Within r2SCAN, Pd₈MgCa₃ in R3m, No. 160 is found to have a volume of 18.3 Å³/atom. Within HSE06, PdPoBr₂ in P2₁/m, No. 11 is found to have a computed smallest direct band-gap energy E_g,dir of 1.41 eV, a computed fundamental gap including spin–orbit effects of 0.81 eV and a computed lowest direct bandgap including spin-orbit interaction of 1.20 eV. Within r2SCAN, GaW4S8 in F-43m is found to have a Ga-site V_zz of 0.00 ×10²¹ V/m², a W-site V_zz of 0.35 ×10²¹ V/m² and a tungsten electric field gradient (EFG) asymmetry parameter of 0.00. Ni₅Fe₂Zr₂ in C2/m, No. 12 was studied in r2SCAN, where its E_form equals -0.32 eV/atom. Au₃CuSc₄ in R3̄m, No. 166 was studied in r2SCAN, where its imaginary part of the interband dielectric function at 0.5 eV equals 84, its imaginary part of the interband dielectric function at 0.75 eV equals 30, its imaginary part of the interband dielectric function at 1 eV equals 12, its imaginary part of the interband dielectric function at 1.25 eV equals 6.9, its imaginary part of the interband dielectric function at 1.5 eV equals 6.6 and its imaginary part of the interband dielectric function at 2 eV equals 5.5. Within r2SCAN+rVV10, Sc₅RbSe₈ in C2/m, No. 12 is found to have an electron band mass of 1.10 m0. Within r2SCAN, InTi₂Zr in P4/mmm, No. 123 is found to have an imaginary part of the interband dielectric function at 3 eV of 14 and an imaginary part of the interband dielectric function at 5 eV of 7.2. Co5CuAl6 in Cmmm was studied in r2SCAN, where its minimum cobalt–aluminum bond distance d_min equals 2.44 angstrom and its minimum copper–aluminum bond distance d_min equals 2.51 angstrom. PSe in P2₁/c, No. 14 was studied in r2SCAN+rVV10, where its electron band mass equals 1.40 m0. Na3Cu(AsO4)(CO3) in P21/m was studied in r2SCAN+U, where its electron occupation of the 4p subshell per arsenic atom equals 1.2, its normalized first moment of the occupied As 4p projected density of states about the VBM equals -4.73 eV, its electron occupation of the 2p subshell per oxygen atom equals 5.0 and its normalized first moment of the occupied O 2p projected density of states about the VBM equals -2.75 eV. Within r2SCAN, ZrYP₂ in R3̄m, No. 166 is found to have a wavelength at the reflectance minimum of 730 nm and a reflectance at the dip of 29 %. keatite (SiO₂) in P4₃2₁2, No. 96 was studied in GW (G₀W₀@r2SCAN), where its computed smallest direct band-gap energy E_g,dir equals 9.60 eV, its Z(VBM) equals 0.82 and its quasi-particle pole strength at the conduction band bottom equals 0.88. In the lab, SiO2 (P42/mnm) shows an optical gap of 8.75 eV (single crystal, 290 K, optical absorption threshold). Cd₃KRbO₄ in Cm, No. 8 was studied in r2SCAN, where its electron DOS mass m_de equals 0.26 m0, its effective density of states for electrons at room temperature equals 3.3e+18 cm⁻³, its splitting between the lowest and second-lowest conduction bands equals 3.29 eV, its hole eff. mass equals 4.3 m0, its m*_DOS,h equals 7.6 m0 and its effective valence band density of states (300 K) equals 5.3e+20 cm⁻³. Within r2SCAN, Mg5Pt6Sn in Cmmm is found to have a hyperbolic bandwidth of 0.00 eV and an average interband ε₂ between 800 and 2500 nm of 27. Within r2SCAN, AuTiZr₂ in Ama2, No. 40 is found to have a ρλ along the worst axis of 20.8 ×10⁻¹⁶ Ω m². Within r2SCAN, ZrTi2Ni4As4 in Pm is found to have a ρλ along the worst axis of 163 ×10⁻¹⁶ Ω m². Within r2SCAN, Ni4In2N in I4/mmm is found to have an E_form of -0.06 eV/atom. Within r2SCAN, GaZn₆PdBa₂ in R3̄m, No. 166 is found to have a L* (CIELAB colour) of 80, an a* (CIELAB colour) of -1, a CIE b* of -1 and a chroma C* of 2. Within r2SCAN, GaAl in I41/amd is found to have a Ga-site V_zz of 2.86 ×10²¹ V/m², a gallium electric field gradient (EFG) asymmetry parameter of 0.00, a magnitude of the Ga quadrupole coupling constant of 11.8 MHz, a highest zero-field quadrupole resonance frequency of the Ga nuclei of 5.91 MHz, an Al-site V_zz of -0.17 ×10²¹ V/m² and an aluminum electric field gradient (EFG) asymmetry parameter of 0.00. Tl₂CsSeF in P2₁/m, No. 11 was studied in r2SCAN+rVV10, where its m_e* along b equals 0.20 m0, its m_e* at 2° from a equals 0.22 m0 and its electron mass 2° off the ab-plane normal equals 1.3 m0. Ba4Sb2O9 in P63/mmc was studied in r2SCAN, where its Bader partial charge averaged over Ba sites equals 1.61 e, its Bader partial charge averaged over Sb sites equals 2.95 e and its Bader partial charge averaged over O sites equals -1.37 e. Within r2SCAN, UTh₂Ca₃N₆ in C2/m, No. 12 is found to have a magnitude of m_s(U) with SOC of 0.84 Bohr magnetons. Ga₃RuLa₆ in P2₁/c, No. 14 was studied in r2SCAN, where its average Bader volume per La atom equals 26.1 Å³, its average Bader volume per Ru atom equals 28.1 Å³ and its average Bader volume per Ga atom equals 34.1 Å³. Within r2SCAN, CrB-type AlHf is found to have an imaginary part of the interband dielectric function at 0.5 eV of 30, an imaginary part of the interband dielectric function at 0.75 eV of 24, an imaginary part of the interband dielectric function at 1 eV of 22, an imaginary part of the interband dielectric function at 1.25 eV of 18, an imaginary part of the interband dielectric function at 1.5 eV of 17 and an imaginary part of the interband dielectric function at 2 eV of 17.